Within PBEsol+D3(BJ), Cl7 In1 Se1 (P1) (at 2 GPa) is found to have a calculated band gap of 3.0 eV.
Cd5 Mg1 S3 Te3 (P3m1) was studied in TPSSh, where its calculated band gap equals 0.9 eV.
zircon-type ScVO₄ (under biaxial strain of +1% in the (001) plane) was studied in GGA-PBEsol, where its calculated band gap equals 2.6 eV. Experiment gives unstrained ScVO4 (I41/amd) an optical gap of 3.49 eV (77 K, lowest band of the luminescence excitation spectrum).
Within RS-DDH, Mg1 Te1 (P4₂/mnm) ([100] axis strained by +1%, remaining dimensions unchanged) (remark: doubtful: the k-points may have missed a band edge, or a crossing of bands) is found to have a calculated band gap of 3.5 eV. Measurements on unstrained Mg1 Te1 (phase not stated) find a band gap of 3.49 eV.
NpBr4 (I41/amd) was studied in HSE (remark: doubtful), where its calculated band gap equals 1.5 eV.
Au1 Bi2 Cu1 O2 Se2 (P4̄m2) was studied in WC (remark: doubtful: the gap is so narrow that the bands may be crossed or inverted), where its calculated band gap equals 0.0 eV.
Within HSE12s+SOC, Pt4 Si5 V1 (P3m1) is found to have a calculated band gap of 0.0 eV.
F6 Tl1 U1 (R3̄) was studied in HSEsol, where its calculated band gap equals 4.2 eV.